How well do first-principles methods describe natrolite (Na2Al2Si3O10·2H2O)?

Poisson's ratio
- experiment: 0.25 (natrolite, isotropic polycrystalline average)
- calculated, r²SCAN: 0.24

Volume
- experiment: 12.18 Å³/atom (100 K, diffraction)
- experiment: 12.29 Å³/atom (293 K, diffraction)
- experiment: 12.21 Å³/atom (diffraction)
- calculated, r²SCAN: 12.15 Å³/atom

Density
- experiment: 2.24 g/cm³ (natrolite)
- experiment: 2.2 g/cm³ (natrolite, specific gravity of mineral)
- experiment: 2.23 g/cm³ (natrolite, specific gravity)
- experiment: 2.3 g/cm³ (natrolite)
- calculated, r²SCAN: 2.26 g/cm³